Calculated properties

cuprite-type silver(I) oxide by DFT (LDA) (remark: doubtful: so small a gap may close between the k-points) => calculated band gap 0.02 eV [measured: band gap = 1.46 eV (p-type)]
trigonal BAlNP (space group P3m1) by HSEsol => calculated band gap 0.00 eV
BAl2As3 (space group P3m1) by HSE06@PBE => calculated band gap 1.11 eV
trigonal B3As2Sb (space group P3m1), -2.4% [0001] uniaxial strain by DFT-PBE => calculated band gap 0.80 eV
SiO2 (space group C2/c) by PBE+D3 => calculated band gap 6.03 eV [measured: SiO2 (amorphous, fused silica): band gap = 9.0 eV (298 K)]
orthorhombic AlIn6As4Sb3 (space group Imm2), -0.5% (001) biaxial strain by PBE+D3(BJ) => calculated band gap 0.00 eV
monoclinic yttrium lutetium tantalum oxide (YLuTa2O8) (space group P2), +2.4% (010) biaxial strain by SCAN => calculated band gap 4.43 eV
InGaZnO4 (space group R3m) by DFT-HSE06 => calculated band gap 2.76 eV [measured: InGaZnO4 (phase not stated): band gap = 3.4 eV]
cubic cesium yttrium bromide (Cs3YBr6) (space group Fm-3m), under 1.5 GPa pressure by DFT-r2SCAN => calculated band gap 4.95 eV
trigonal copper beryllium arsenide (CuBe2As2) (space group P-3m1) by DFT-PBE => calculated band gap 0.00 eV
monoclinic ordered NbAs0.375P0.625 (space group Cm), +3% (001) biaxial strain by DFT-PBE => calculated band gap 0.00 eV
triclinic ordered In0.5Ga0.25Al0.25P (space group P1), Cm-type order, 46% pairs of dissimilar atoms by PBE+D3(BJ) => calculated band gap 0.95 eV [measured: In0.5Ga0.25Al0.25P (alloy, F-43m): band gap = 2.25 eV (disordered alloy, at direct-indirect crossover composition)]
molybdenum disulphide, 2D slab, uniaxially strained by -1.5% along a shortest lattice vector by DFT-r2SCAN => calculated band gap 1.84 eV
rhombohedral ordered Cs0.5K0.5Cl (space group R-3m), -0.5% (0001) biaxial strain by DFT-PBE => calculated band gap 4.89 eV
trigonal magnesium cadmium zinc sulfide (MgCd3Zn2S6) (space group P3m1), +0.75% [1-100] uniaxial strain by DFT-PBE => calculated band gap 1.34 eV
trigonal ordered Sn0.125Si0.875C (space group P3m1), +2.4% (0001) biaxial strain by DFT-PBEsol => calculated band gap 0.96 eV
rhombohedral indium(III) oxide by DFT-HSE06 => calculated band gap 2.72 eV [measured: band gap = 3.0 eV (corundum type, approximate)]
Mg2Zn2STe3 (space group Pmm2), on the lattice of Mg2Cd2STe3 by HSE06@PBE => calculated band gap 1.75 eV
monoclinic antimony sulfide (space group C2/m), +3% equibiaxial strain in (001), other strain components zero by PBE+rVV10L => calculated band gap 0.66 eV [measured: unstrained Sb2S3 (Pnma): band gap = 1.62 eV]
6H-zinc sulphide (space group P63mc), +0.8% (0001) biaxial strain by HSE06@PBE => calculated band gap 3.34 eV [measured: unstrained ZnS (6H, P63mc): band gap = 3.84 eV]
α-silicon nitride, under 1.5 GPa pressure by HSEsol => calculated band gap 5.97 eV [measured: Si3N4 (P31c) at ambient pressure: optical gap = 5.6 eV (powder, diffuse reflectance edge)]
trigonal cesium platinum carbide (Cs2PtC2) (space group P-3m1) by HSE06@PBE => calculated band gap 2.05 eV
monoclinic LuYSi2O7 (space group C2) by HSE03 => calculated band gap 6.31 eV
monoclinic cadmium mercury fluoride (Cd2HgF6) (space group C2/c) by DFT (LDA) => calculated band gap 2.08 eV